{"formula": "ZrNiSi", "sg": "F-43m", "xc": "HSE06", "calculated smallest valence-to-conduction band separation at the same k-point [eV]": 1.37, "calculated E_gap with SO coupling [eV]": 0.99}
{"formula": "Ta3V3MoSe14", "sg": "R3", "xc": "HSE06", "calculated smallest valence-to-conduction band separation at the same k-point [eV]": 0.74}
{"formula": "PbF3", "sg": "P21/m", "xc": "HSE06+D3", "calculated smallest valence-to-conduction band separation at the same k-point [eV]": 3.53, "calculated E_gap with SO coupling [eV]": 3.37, "density [g/cm^3]": 7.76, "ΔE vs. competing phases [meV per atom]": 12}
{"formula": "Mg7Mn8Sc4O21", "sg": "C2/m", "xc": "HSE06", "calculated smallest valence-to-conduction band separation at the same k-point [eV]": 3.67, "density [g/cm^3]": 4.34, "ΔE vs. competing phases [meV per atom]": 62}
{"formula": "Ca3SiO5", "sg": "R3m", "xc": "HSE06", "calculated smallest valence-to-conduction band separation at the same k-point [eV]": 5.06}
{"formula": "NaLi2CaAlSiN4", "sg": "Pc", "xc": "r2SCAN", "calculated smallest valence-to-conduction band separation at the same k-point [eV]": 3.88}
{"formula": "zircon-type YAsO4", "sg": "I41/amd", "xc": "HSE06", "calculated smallest valence-to-conduction band separation at the same k-point [eV]": 6.10}
{"formula": "corundum-type Mg4Ta2O9", "sg": "P-3c1", "xc": "HSE06", "calculated smallest valence-to-conduction band separation at the same k-point [eV]": 6.03, "density [g/cm^3]": 6.20, "ΔE vs. competing phases [meV per atom]": -28}
{"formula": "half-Heusler YPdSb", "sg": "F-43m", "xc": "HSE06", "calculated smallest valence-to-conduction band separation at the same k-point [eV]": 1.35}
{"formula": "CuZn6AlTe2S6", "sg": "Cm", "xc": "r2SCAN", "calculated smallest valence-to-conduction band separation at the same k-point [eV]": 1.48}
{"formula": "Mg2Be6Te3Se5", "sg": "P1", "xc": "HSE06", "calculated smallest valence-to-conduction band separation at the same k-point [eV]": 3.49}
{"formula": "Ag2CO3", "sg": "P21/m", "expt.": "band gap 2.36 eV (monoclinic, powder, UV-vis diffuse reflectance)", "xc": "HSE06", "calculated smallest valence-to-conduction band separation at the same k-point [eV]": 2.65, "calculated E_gap with SO coupling [eV]": 1.87}
{"formula": "RbSrB3O6", "sg": "C2221", "xc": "HSE06", "calculated smallest valence-to-conduction band separation at the same k-point [eV]": 5.97}
{"formula": "Cs3RbPtTe", "sg": "Pmn21", "xc": "HSE06", "calculated smallest valence-to-conduction band separation at the same k-point [eV]": 2.67}
{"formula": "RaSnO3", "sg": "P63/mmc", "xc": "HSE06", "calculated smallest valence-to-conduction band separation at the same k-point [eV]": 3.23}
{"formula": "Si2SeS3", "sg": "P21/c", "xc": "HSE06", "calculated smallest valence-to-conduction band separation at the same k-point [eV]": 4.00, "calculated E_gap with SO coupling [eV]": 3.89}
{"formula": "Ru2TeS3", "sg": "P21", "xc": "r²SCAN+rVV10", "calculated smallest valence-to-conduction band separation at the same k-point [eV]": 0.86}
{"formula": "Sr3TiGe2O9", "sg": "P-3m1", "xc": "HSE06", "calculated smallest valence-to-conduction band separation at the same k-point [eV]": 4.56, "calculated E_gap with SO coupling [eV]": 4.26, "density [g/cm^3]": 5.92, "ΔE vs. competing phases [meV per atom]": 60}
{"formula": "RbAl2SbTe2", "sg": "P-4m2", "xc": "HSE06", "calculated smallest valence-to-conduction band separation at the same k-point [eV]": 1.75, "calculated E_gap with SO coupling [eV]": 1.54}
{"formula": "BeGaAlO4", "sg": "Imma", "xc": "HSE06", "calculated smallest valence-to-conduction band separation at the same k-point [eV]": 6.80}
{"formula": "Mg3In2Cl8", "sg": "P63mc", "xc": "HSE06", "calculated smallest valence-to-conduction band separation at the same k-point [eV]": 4.07}
{"formula": "CaMgSnS4", "sg": "Pnma", "xc": "HSE06", "calculated smallest valence-to-conduction band separation at the same k-point [eV]": 3.43}
{"formula": "CuGa3Se5", "sg": "C222", "expt.": "CuGa3Se5 (phase not stated): band gap 1.82 eV", "xc": "HSE06", "calculated smallest valence-to-conduction band separation at the same k-point [eV]": 0.70, "calculated E_gap with SO coupling [eV]": 0.61}
{"formula": "GaAlSiS4", "sg": "I-4", "xc": "HSE06", "calculated smallest valence-to-conduction band separation at the same k-point [eV]": 3.02, "calculated E_gap with SO coupling [eV]": 2.98}